Formula & Space group & System & Functional & Remark & Result & measured \\
\hline
intermetallic ScCoZn & Imma & - & MS-B86bl & doubtful: it includes the strain energy of another functional's geometry & E$_f$ -0.29 eV per atom & - \\
Lu6TaO12 & R-3 & -1% biaxial strain in the (0001) plane & r2SCAN meta-GGA & - & mean atomic volume 12.7 Å³/atom & - \\
Na2SnCl4 & Cmmm & on the lattice of Na2SnBr4 & DFT (PBEsol) & doubtful & m$_e$* 0.77 m_e & - \\
Sc$_2$Mo$_2$BC$_2$ & P1 & - & r2SCAN meta-GGA & - & length of lattice vector a 5.755 Å; cell parameter along the b axis 6.394 Å; c-axis lattice parameter 6.405 Å; calculated density 5.589 g/cc; mean distance to the closest neighbouring atom 2.143 Å & - \\
intermetallic ZrGaSn$_2$ & I4/mmm & - & vdW-DF2 & - & DOS near E$_F$ (about ±0.2 eV) 0.653 states/eV per atom; average v$_F$ 4.602 10⁵ m/s & - \\
intermetallic TaPt$_3$ & Pm$\bar{3}$m & +1% biaxial strain in the (110) plane & optB88-vdW & - & DOS near E$_F$ (about ±0.2 eV) 1.317 states/eV per atom; average v$_F$ 2.458 10⁵ m/s & - \\
CaInSeS & R3m & - & MS2 & - & DOS near E$_F$ (about ±0.2 eV) 0.729 states/eV per atom; average v$_F$ 2.266 10⁵ m/s & - \\
Hg$_2$ZnSeTe$_2$ & P3m1 & - & PBEsol+D3(BJ) & - & mean atomic volume 29.2 Å³/atom & - \\
C12H4I4O2S4 & P-1 & at 8 GPa & rVV10 & without LO-TO splitting & top zone-centre optical mode 3201 1/cm & - \\
MgCu2GeTe4 & Amm2 & - & optB88-vdW & - & DOS near E$_F$ (about ±0.2 eV) 0.382 states/eV per atom & - \\
ScSb$_3$Se$_4$Te$_2$ & - & free-standing 2D crystal & r2SCAN meta-GGA & - & m$_e$* 0.21 m_e & - \\
intermetallic VMn$_3$ & Pm$\bar{3}$m & - & DFT (PBEsol) & - & mean atomic volume 11.0 Å³/atom & - \\
potassium copper selenide (KCuSe) & P4/nmm & - & MACE-MPA-0 (machine-learned potential) & - & mean atomic volume 23.6 Å³/atom & KCuSe (P63/mmc): volume = 24.06 Å³/atom (diffraction) \\
MgZn$_4$S$_2$Se$_3$ & R3m & - & evGW0@PBEsol & - & calculated direct band gap 2.870 eV & - \\
intermetallic V$_7$Ru & I4/mmm & - & HSE06 hybrid DFT & - & mean atomic volume 12.9 Å³/atom & - \\
MgC2 & C2/m & - & MS2 & - & hole effective mass (harmonic mean over directions) 1.489 m_e & - \\
GaB4N3P2 & R3m & - & HSE06 hybrid DFT & - & strong optical absorption onset E$_{onset}$ at 10 μm⁻¹ 4.839 eV; reflectance R at λ = 589 nm 19.73 %; refractive index n (λ = 589 nm) 2.598; extinction coefficient κ (λ = 589 nm) 0.010; refractive index n (λ = 193 nm) 3.400; extinction coefficient κ (λ = 193 nm) 0.997 & - \\
barium lanthanum iron oxide (BaLaFeO$_4$) & I4mm & - & PBEsol+DMFT & - & maximum PM-phase persistent d-shell moment 4.631 μB; largest instantaneous d-shell magnetic moment 4.664 μB & - \\
Pb3SnSe3Te & Amm2 & -2% biaxial strain in the (001) plane & TASK & - & median optical excitation energy 3.125 eV & - \\
tantalum gallium oxide (TaGa$_2$O$_4$) & Imma & - & HSE06 hybrid DFT & doubtful: it includes the strain energy of another functional's geometry & E$_f$ -1.71 eV per atom & - \\
Cd3SbCl3 & Pm & - & HSE06 hybrid DFT & - & calculated direct band gap 1.324 eV & - \\
intermetallic Mn$_2$Ga$_3$ & P4/m & spins ferromagnetic & r2SCAN meta-GGA & doubtful & E$_f$ -0.16 eV per atom & - \\
hexachlorobenzene (C$_6$Cl$_6$) & - & - & LMBJ & - & calculated band gap 4.07 eV & - \\
magnesium cadmium zinc oxide (MgCd$_3$Zn$_2$O$_6$) & Cm & - & optB88-vdW & - & m$_e$* 0.12 m_e & - \\
zirconium titanium aluminum arsenide (ZrTi$_5$AlAs$_2$) & Amm2 & - & DFT (PBEsol) & - & mean atomic volume 16.7 Å³/atom & - \\
intermetallic Y$_2$Hf$_2$Ir$_3$ & R$\bar{3}$m & - & HSE06 hybrid DFT & - & DOS near E$_F$ (about ±0.2 eV) 0.258 states/eV per atom & - \\
CSe$_2$ & Pbcn & - & DD-r2SCANH & - & calculated band gap 4.28 eV & - \\
Cu3AgIn5 & I-4m2 & - & DFT (PBEsol) & - & mean atomic volume 19.8 Å³/atom & - \\
intermetallic MgZrPt$_4$Ga$_2$ & Amm2 & - & SCAN+rVV10 & - & calculated band gap 0.00 eV & - \\
Hf2Al2C & R-3m & - & HSE06 hybrid DFT & - & calculated band gap 0.00 eV & - \\
SnPt3Se8 & C2/m & - & optB88-vdW & - & mean atomic volume 23.3 Å³/atom & - \\
ScHfFeGe2 & C2/m & - & HSE06 hybrid DFT & - & mean atomic volume 16.5 Å³/atom & - \\